Q: What does PBEsol give for wurtzite zinc monosulfide (space group No. 186) (+1.2% [1-100]/[11-20] shear strain)?
A: The electron effective mass is 0.17 m0.
Measurements on unstrained ZnS (P63mc) find an electron mass of 0.28 m_e (experimental value quoted from Madelung's 1992 compilation).

Task: estimate the HSE06+D3(BJ) result for C10H20MgO12 (space group No. 2) (0.5 GPa).
Answer: electron effective mass 1.98 m0

Q: What does PBEsol give for LiTcO4 (space group Cmcm)?
A: The electron effective mass is 2.06 m0.

Task: estimate the PBEsol result for BaSbO3 (space group C2/m) (remark: doubtful).
Answer: electron effective mass 0.27 m0

Q: What does r²SCAN+D3(BJ) give for GeBr3 (space group No. 148) (remark: doubtful)?
A: The electron effective mass is 1.31 m0.

Q: What does AM05 give for Cs3MoO3F3 (space group R3)?
A: The electron effective mass is 2.68 m0.

Task: estimate the PBEsol result for Zn3SeTe2 (space group No. 21).
Answer: electron effective mass 0.05 m0

Q: What does r²SCAN+rVV10+SOC give for C8H8I4 (space group No. 14) (using the C8H8Br4 cell parameters)?
A: The electron effective mass is 1.30 m0.

Task: estimate the rev-vdW-DF2 result for W3MoS8 (space group Imm2) (at 2 GPa) (remark: doubtful).
Answer: electron effective mass 0.53 m0

Task: estimate the SCAN+rVV10 result for NaScRuH6 (space group No. 216).
Answer: electron effective mass 0.84 m0

Q: What does r²SCAN give for Cd2Mg8Se3STe6 (space group No. 6)?
A: The electron effective mass is 0.20 m0.

Task: estimate the r²SCAN+D3(BJ) result for tetragonal strontium tin oxide (space group No. 140).
Answer: electron effective mass 0.30 m0